Simulation summary

Calculations on TiNbSi4 (Amm2) with DFT (r2SCAN) yield a density of states within about 0.2 eV of the Fermi level of 0.396 states/eV per atom.
With DFT (r2SCAN), we obtain for orthorhombic SeF<sub>4</sub> (#19) a calculated smallest direct gap of 4.506 eV.
With HSE06@PBE, we obtain for trigonal La<sub>2</sub>O<sub>3</sub> (#164) (under biaxial strain of +2.4% in the (10-10) plane) a calculated band gap of 5.64 eV. Experiment gives unstrained La2O3 (P-3m1) a band gap of 6.0 eV (indirect, approximate).
Calculations on hexagonal MoPdGe (#189) (under biaxial strain of +1.5% in the (10-10) plane) with DFT (PBE) yield a density of states within about 0.2 eV of the Fermi level of 0.866 states/eV per atom, an energy relative to the unstrained cell of 5.177 meV/atom and a mean in-plane stress, positive in tension of 3.607 GPa.
With CHGNet 0.3.0 (machine-learned potential), we obtain for a sheet of W2MoS5Se (-0.5% uniaxial strain along a shortest lattice vector) an energy relative to the unstrained cell of 0.159 meV/atom and a uniaxial stress, positive in tension of -0.342 N/m.
Calculations on tetragonal PdPtNi<sub>6</sub> (#123) with EAM (force field) yield a shear modulus (Hill average) of 67.82 GPa, a Young's modulus (Hill average) of 181.9 GPa, an elastic constant C11 of 242.5 GPa, an elastic constant C12 of 166.6 GPa, an elastic constant C13 of 164.6 GPa and an elastic constant C33 of 239.9 GPa.
Calculations on hexagonal InGaSSe (#187) (-3% [1-100] uniaxial strain) with HSE06@PBE yield a calculated band gap of 1.50 eV.
With DFT (PBEsol), we obtain for cubic CuCd (#221) (remark: without LO-TO splitting) a highest zone-center phonon frequency of 172 cm⁻¹.
Calculations on monoclinic In<sub>2</sub>Si<sub>2</sub>O<sub>7</sub> (#12) (under biaxial strain of -3% in the (100) plane) with DFT-LDA yield a lattice constant a of 6.713 Å, a lattice constant b of 8.303 Å, a lattice constant c of 4.563 Å, a density of 5.294 g/cm³, a mean distance to the nearest neighbour of 1.706 Å and a shortest distance from In to its first shell of neighbours of 2.083 Å. Experiment gives In2Si2O7 (C2/m) a = 6.626, b = 8.604, c = 4.707 Å (single crystal, 300 K, single-crystal X-ray diffraction, on the paper's own axes). Experiment gives unstrained In2Si2O7 (C2/m) a density of 5112 kg/m³.
Calculations on orthorhombic TaVO<sub>5</sub> (#26) with PET-OMat-S (machine-learned potential) yield a volume of 16.4 Å³ per atom. When TaVO5 (Pnma) is measured, the volume is 16.19 Å³/atom (diffraction).
Calculations on rhombohedral BaAl<sub>2</sub>ZrO<sub>6</sub> (#155) with DFT (PBE) yield a formation energy of -2.86 eV per atom.
Calculations on In3GaP2As2 (Cm) (-0.8% biaxial strain in the (010) plane) with MACE-MPA-0 (machine-learned potential) yield a volume of 26.3 Å³ per atom.
Calculations on orthorhombic Ga<sub>3</sub>YN<sub>4</sub> (#38) with DFT (PBE) yield a mean electron effective mass of 0.15 electron masses.
With DFT (r2SCAN), we obtain for tetragonal LaRhGe<sub>3</sub> (#107) a lattice constant a of 4.437 Å, a lattice constant c of 10.08 Å, a density of 7.697 g/cm³, a mean distance to the nearest neighbour of 2.590 Å, a shortest distance from Ge to its first shell of neighbours of 2.409 Å and a longest distance from Ge to its first shell of neighbours of 2.733 Å. When it is measured, a = 4.423 Å (single crystal, 300 K, single-crystal X-ray diffraction).
With DFT (r2SCAN), we obtain for trigonal Zr<sub>3</sub>Mo<sub>3</sub>C<sub>2</sub>N<sub>4</sub> (#156) (remark: doubtful) a lattice constant c of 17.13 Å and a mean distance from the Zr site to its 6 nearest neighbours of 2.300 Å.
Calculations on rhombohedral ordered Zr<sub>0.5</sub>Ti<sub>0.5</sub>N (#166) with PET-OMat-S (machine-learned potential) yield an energy relative to the P-6m2 structure of -88.89 meV/atom.
With MACE-MPA-0 (machine-learned potential), we obtain for L12 TiPt3 (Pm-3m) a volume of 15.3 Å³ per atom. In experiments on it, the volume is 14.80 Å³/atom (diffraction).
Calculations on orthorhombic PdNiSn<sub>2</sub> (#26) with DFT (PBE) yield a volume of 18.6 Å³ per atom.
With PBE+D3(BJ), we obtain for orthorhombic SiZr<sub>2</sub>GeO<sub>8</sub> (#25) (external pressure of 1 GPa) a longest distance from Zr to its first shell of neighbours of 2.013 Å and a change in volume of -1.276 %.
With DFT (PBEsol), we obtain for tetragonal ScH<sub>2</sub>F (#123) a volume of 15.0 Å³ per atom.
With PET-OMAD-S (machine-learned potential), we obtain for Na4AuTl3 (P-4m2) a lowest optical phonon at the zone centre (negative if imaginary) of 23.19 cm⁻¹.
Calculations on trigonal HfWCN (#156) with DFT (PBEsol) yield a formation energy of -0.74 eV per atom.
Calculations on monoclinic La<sub>2</sub>Nb<sub>2</sub>O<sub>9</sub> (#12) with r2SCAN+rVV10 (remark: doubtful: it includes the strain energy of another functional's geometry) yield a formation energy of -3.05 eV per atom.
With DFT (PBEsol), we obtain for trigonal ScCu<sub>2</sub>GaO<sub>4</sub> (#164) (-1.6% [0001] uniaxial strain) a mean transverse strain of 0.621 %.
With DFT (PBE), we obtain for monoclinic RuNiGe<sub>2</sub> (#4) (under biaxial strain of -3% in the (010) plane) a longest distance from Ru to its first shell of neighbours of 3.058 Å and a strain normal to the (010) plane of 4.383 %.
With DFT (PBEsol), we obtain for tetragonal TaNbS<sub>5</sub> (#107) a volume of 33.6 Å³ per atom.
With MACE-MPA-0 (machine-learned potential), we obtain for tetragonal W<sub>8</sub>CoNiSi<sub>2</sub> (#89) (remark: without LO-TO splitting) a highest zone-center phonon frequency of 360 cm⁻¹.
Calculations on tetragonal MgO (#136) with DFT (PBEsol) yield a static dielectric constant of 5.7. Experiment gives MgO (Fm-3m) a static permittivity of 9.6 (298 K).
Calculations on trigonal Na<sub>3</sub>B<sub>2</sub>V<sub>3</sub>O<sub>12</sub> (#157) with PBE+U yield a lattice constant a of 8.264 Å and a lattice constant c of 4.858 Å.
Calculations on trigonal TiTaAlC (#164) (P-3m1 ordered phase, 17% dissimilar pairs) with DFT (r2SCAN) yield a volume of 14.0 Å³ per atom.
Calculations on orthorhombic Ga<sub>5</sub>AlP<sub>6</sub> (#21) (under biaxial strain of -2.4% in the (001) plane) with DFT (r2SCAN) yield a lowest optical phonon at the zone centre (negative if imaginary) of 101.6 cm⁻¹, a mean electronic relative permittivity of 8.944 and a long-wavelength refractive index (mean over directions) of 2.991.
Calculations on rhombohedral TiTaNi<sub>3</sub>Al<sub>3</sub> (#160) with EAM (force field) yield a lowest optical phonon at the zone centre (negative if imaginary) of 45.98 cm⁻¹.